{"compound": "orthorhombic BaAg2SnS4 (barium silver tin sulfide)", "space_group": "I222, No. 23", "method": "r²SCANh, of the electrons alone, at long wavelengths", "birefringence": 0.197, "refractive index": 2.363}
{"compound": "orthorhombic DyNi2In intermetallic", "space_group": "Pmma, No. 51", "method": "r²SCAN+rVV10", "volume [Å³/atom]": 17}
{"compound": "Sr3Ge2N2", "space_group": "P21/m", "method": "r²SCAN", "volume [Å³/atom]": 22, "measured": "volume = 22.34 Å³/atom (diffraction)"}
{"compound": "orthorhombic Ti8Rh7Al15 intermetallic", "space_group": "Imm2, No. 44", "method": "r²SCAN", "width of the hyperbolic range of photon energy [eV]": 0.00, "chroma C*": 3, "lightness L*": 74, "redness a*": 3, "yellowness b*": 0.0, "least plasma energy over polarisations [eV]": 1.32}